DFT results

According to r²SCAN+D3(BJ), a 2D sheet of Sn4Se5S3 (Cm) (layer count 1) (remark: doubtful) has a CBM effective mass of 0.33 m₀. According to PBEsol, a Bi dopant on a S site (site 2 of 5) in Hg5CdS5Se (P3m1) (x_Bi = 6.67%) has an a of 4.207 Å, a cell parameter along the c axis of 20.75 Å, a mean distance between the dopant and its 4 nearest neighbours of 2.816 Å and a relative change in volume per atom of 2.029 %. According to PBEsol, a neutral N-on-P antisite defect in Nb2Hf2C2PN (I4/mmm) (32 atoms per supercell) has an electronic density of states near the Fermi level (within about 0.4 eV) of 0.399 states/eV per atom. According to PBEsol, VSSe (P3m1) has an electronic density of states near the Fermi level (within about 0.4 eV) of 0.600 states/eV per atom, a spin polarization near EF of -10.88 % and a max. atomic spin moment ms of 0.624 Bohr magnetons. At the HSE06@PBE level, the (001) surface of YNbO4 (P2/c) (5.3 Å film) shows an electron affinity of 2.40 eV. According to PBE, B27 titanium monosilicide has an a of 6.535 Å, a unit-cell edge length b of 3.645 Å and a cell parameter along the c axis of 5.008 Å. Experimentally, it has a = 6.55, b = 3.64, c = 4.99 Å (published cell of synthetic TiSi, on the paper's own axes). At the SevenNet-0 (machine-learned potential) level, a neutral O self-interstitial in CuSr2AsO6 (Fm-3m) (40-atom cell, chemical potentials of the pure elements) shows a ΔEf of 3.36 eV. At the PBE level, an As dopant on a S site (next to 3 Ti) in TiZrS2Se2 (P3m1) (site fraction 1/8) (remark: doubtful: it includes the strain energy of another functional's geometry) shows a ΔE_sub of 1.85 eV.